* Cs₂IBr₃F₂ (I4mm): DFT (PBEsol) maximum zone-centre vibrational frequency of the computational cell 316.5 cm⁻¹, enthalpy of mixing ΔH_mix from the P4/mmm end members CsI₂F and CsBr₂F -19.66 meV/atom
* Ir₂Pd₃ (R-3m): DFT (PBEsol) volume 14 Å^3/atom
* β-NaFeO2-type MgSnN₂, (100) face, 11.8 Å film: hybrid DFT (HSE06) calculated bandgap 1.3 eV; vs experimental value: bulk MgSnN2 (alloy, Fm-3m): band gap 2.3 eV
* BaZn₃Ga (I4mm), neutral interstitial Zn, 25-atom cell: DFT (r2SCAN) density of electronic states g(E) within roughly 0.4 eV on either side of the Fermi level 0.401 states/eV per atom
* V5S4 (I4/m), C substituting for S, 1 in 12: mBEEF (remark: doubtful: it includes the strain energy of another functional's geometry) substitution energy E_sub 2.1 eV
* CaMoO₄ (P4/nbm): rSCAN me* 1.53 m_e
* YFeGe (I4/mmm): DFT (PBEsol) volume 18 Å^3/atom
* YTaGe (P4/nmm): SevenNet-0 (machine-learned potential) volume 21 Å^3/atom
* Sr₄Pd₄Au₄As₄BiSb₃ (I4mm): SevenNet-0 (machine-learned potential) volume 24 Å^3/atom
* Li2CaGe (Fm-3m), (110) surface, 9.3 Å film: hybrid DFT (HSE06) (remark: doubtful: it includes the strain energy of another functional's geometry) γ_surf 0.7 J m-2
* Ge4Si11C (Cm), neutral Ge vacancy (site 2 of 4), 32-atom cell: DFT (LDA) density of electronic states g(E) within roughly 0.4 eV on either side of the Fermi level 0.172 states/eV per atom
* GaAl₂C (P6₃/mmc): GAM (remark: doubtful: it includes the strain energy of another functional's geometry) formation enthalpy 0.4 eV/atom
* Bi₄Ta₂O₁₁ (P-1), S replacing O (site 4 of 11), 1 in 22: DFT (LDA) (remark: doubtful: it includes the strain energy of another functional's geometry) substitution energy E_sub 3.0 eV
* Fe₈Al (I4/mmm), neutral Al on the Fe site (next to 2 Al and 12 Fe), 27-atom cell: DFT (LDA) (remark: doubtful) net spin magnetization integrated over the cell 49.67 μB
* Zr₃Ti₂Ag (P4/mmm), (110) face, 4.3 Å film: DFT (PBEsol) work function Φ 3.9 eV
* Pt₈Al₂Si (P-1), Ag replacing Pt (10-fold site), 1 in 24: DFT (r2SCAN) density of electronic states g(E) within roughly 0.4 eV on either side of the Fermi level 0.388 states/eV per atom
* PdCo₇Si₂Ge₂ (Pm), neutral Co monovacancy (site 2 of 7), 24-atom cell: DFT (r2SCAN) average outward relaxation of the first-neighbor shell around the defect -0.011 Å, largest displacement of a host atom 0.194 Å
* Nb₃Ti₅C₈ (R3m): SG4 density of electronic states g(E) within roughly 0.4 eV on either side of the Fermi level 0.275 states/eV per atom
* CoNiCu₂ (P3m1), Ga replacing Ni (next to 3 Co, 3 Cu and 6 Ni), 25% Ga: TASK density of electronic states g(E) within roughly 0.4 eV on either side of the Fermi level 0.599 states/eV per atom, spin polarization near the Fermi level -54.43 %, net spin magnetization integrated over the cell 9.224 μB, maximum local spin moment 1.975 μB
* h-BN, 2D form, 2 layers: DFT (LDA) cleavage energy 0.2 J m-2
* HfTaFe₄ (F-43m), Al replacing Fe, 1 in 16: DFT (PBEsol) (remark: doubtful) net spin magnetization integrated over the cell 20.1 μB
* SiC₂N₄ (Pn-3m): B3PW91 calculated bandgap 6.0 eV
* Ni₃In (P6₃/mmc), Sb replacing In, 1 in 6: OFR2 (remark: doubtful: it includes the strain energy of another functional's geometry) substitution energy E_sub -0.4 eV
* TeSe₂ (C2/m), 2D form, 3 layers: MVS calculated Eg (direct) 1.568 eV
* PdCrO₄ (Cmmm), (100) face, 9.4 Å film: PET-OMat-S (machine-learned potential) γ_surf 0.8 J m-2
* Ba₄Cu₃ (C2/m): PET-OMat-S (machine-learned potential) volume 38 Å^3/atom
* KAgSiF6 (P312): TPSSh calculated largest gap near EF 4.662 eV, calculated ε(lowest unoccupied) − ε(highest occupied) 4.662 eV
* Si₅C₃ (P3m1), neutral Si on the C site (site 2 of 3), 32-atom cell: DFT (r2SCAN) density of electronic states g(E) within roughly 0.4 eV on either side of the Fermi level 0.129 states/eV per atom
* CoAg₂Cu (R3m), (11-20) face, 6.8 Å film: DFT (r2SCAN) average distance from each atom to its closest neighbor 2.516 Å, z_max − z_min of the slab's atomic positions 5.764 Å, shortest interatomic distance 2.249 Å
* TaMoSi₂C₄ (P3m1), Cr replacing Ta, 1 in 4: DFT (r2SCAN) density of electronic states g(E) within roughly 0.4 eV on either side of the Fermi level 0.299 states/eV per atom, spin polarization near the Fermi level -0.81 %, net spin magnetization integrated over the cell 0.809 μB, maximum local spin moment 1.616 μB
* VGe₂ (P6₂22), (11-20) face, 6.3 Å film: DFT (PBEsol) γ_surf 1.6 J m-2
* Ag2ZnCl4 (I-4), neutral Cl vacancy, 35-atom cell: SOGGA11 net spin magnetization integrated over the cell 1 μB, maximum local spin moment 0.137 μB